Calculations on Cr2Pt2AgAu3 (Fmmm, no. 69) with PBEsol+DMFT yield a theoretical energy band gap of 0.00 eV.

Calculations on CsGeBiCl6 (P312, no. 149) (using the CsGeBiBr6 cell parameters) with AM05 yield a theoretical energy band gap of 2.94 eV.

With DD-RSH-CAM, we obtain for Lu2SSe2 (C2, no. 5) a theoretical energy band gap of 2.36 eV.

With MN15, we obtain for anticotunnite Li2O ((100)-plane biaxial strain: +1.5%) a theoretical energy band gap of 8.97 eV. In the lab, unstrained Li2O (Fm-3m) shows a band gap of 8.0 eV.

With PBEsol+D3(BJ), we obtain for C6H10N4O (P-1, no. 2) (external pressure of 1 GPa) a theoretical energy band gap of 3.81 eV.

With r²SCAN+rVV10, we obtain for NiPtO4 (P-3m1) (-2% uniaxial strain along [0001]) a theoretical energy band gap of 0.35 eV.

With HSE03, we obtain for Ag5Cu3 (I4mm, no. 107) a theoretical energy band gap of 0.00 eV.

With B1WC, we obtain for CsK2MnSe4 (I-42m, no. 121) (two-up, one-down spin sequence) a theoretical energy band gap of 1.77 eV.

With PBEsol, we obtain for Sc3NiZn2 (P4/mmm) a theoretical energy band gap of 0.00 eV.

With LDA, we obtain for Sc3BN4 (P-6m2, no. 187) a theoretical energy band gap of 0.34 eV.

With optB88-vdW, we obtain for Fe2TiO4 (Fd-3m, no. 227) a theoretical energy band gap of 0.00 eV. In the lab, it shows a band gap of 2.12 eV.

With r2SCAN, we obtain for Ge2H6Zn (P21/c, no. 14) a theoretical energy band gap of 2.81 eV.

Calculations on Ga3Al4P6As (R3m, no. 160) with HSE06 yield a theoretical energy band gap of 1.83 eV.

With MS2, we obtain for ZrTi6C2N5 (Cm, no. 8) (uniaxial [010] strain of -3%) a theoretical energy band gap of 0.00 eV.

Calculations on ordered W0.5Mo0.5O3 (R3m, no. 160) ((0001)-plane biaxial strain: -1%) with HSE06 yield a theoretical energy band gap of 3.31 eV.

With GAM, we obtain for PbSn4S5 (C2/m, no. 12) (using the PbSn4Se5 cell parameters) a theoretical energy band gap of 0.30 eV.

Calculations on CoNi2Se4 (C2/m, no. 12) ((010)-plane biaxial strain: +0.5%) with HSE06 yield a theoretical energy band gap of 0.00 eV.

Calculations on ordered Mg0.5Cd0.25Zn0.25Te (Cm, no. 8) with evGW@r²SCAN yield a theoretical energy band gap of 3.03 eV.

Calculations on Ca2HfO4 (I4/mmm, no. 139) with evGW0@r²SCAN yield a theoretical energy band gap of 5.43 eV.

With WC, we obtain for Cs2NaZnF6 (Fm-3m, no. 225) a theoretical energy band gap of 0.00 eV.

With WC, we obtain for Pd6AuPt (P4/mmm, no. 123) a theoretical energy band gap of 0.00 eV.

Calculations on Al3MoRu2 (P4/mmm) (on the lattice of Ti3MoRu2) with LDA yield a theoretical energy band gap of 0.00 eV.

With HISS, we obtain for Cu9Zn2Ge (P4/mmm, no. 123) a theoretical energy band gap of 0.00 eV.

Calculations on ordered In0.5Al1.5S0.5Te2.5 (Cm, no. 8) with HSE06 yield a theoretical energy band gap of 1.50 eV.